First-principles data

With LDA, we obtain for Pt₂PbGa₂ [P6₃/mmc, hexagonal] a cell volume per atom of 18.6 Å^3/atom.
With PBEsol, we obtain for MgGa [C2/m, monoclinic] a cell volume per atom of 18.9 Å^3/atom. As measured, MgGa (I41/a) has a volume of 19.16 Å³/atom (diffraction).
Calculations on Hf₂ZrN₂ [R3m, rhombohedral] with PBEsol yield a cell volume per atom of 13.8 Å^3/atom.
Calculations on DyPtSb [I-4m2, tetragonal] (at 3 GPa) with r2SCAN yield a cell volume per atom of 23.3 Å^3/atom.
Calculations on WHf₃S₄Se₄ [R3m, rhombohedral] with r2SCAN yield a cell volume per atom of 23.1 Å^3/atom.
Calculations on Y6PbGe3Si4 [P1] (-1.5% biaxial strain in the (001) plane) with MACE-MPA-0 (machine-learned potential) yield a cell volume per atom of 22.1 Å^3/atom.
With SOGGA, we obtain for AgAu₅Sn₄Sb₄ [P-1, triclinic] a cell volume per atom of 23.4 Å^3/atom.
With rVV10, we obtain for C₆H₈Cl₂N₂Pd [P2/c, monoclinic] a cell volume per atom of 11.3 Å^3/atom. Measurements on C6H8Cl2N2Pd (P2/c) find a volume of 11.60 Å³/atom (296 K, diffraction).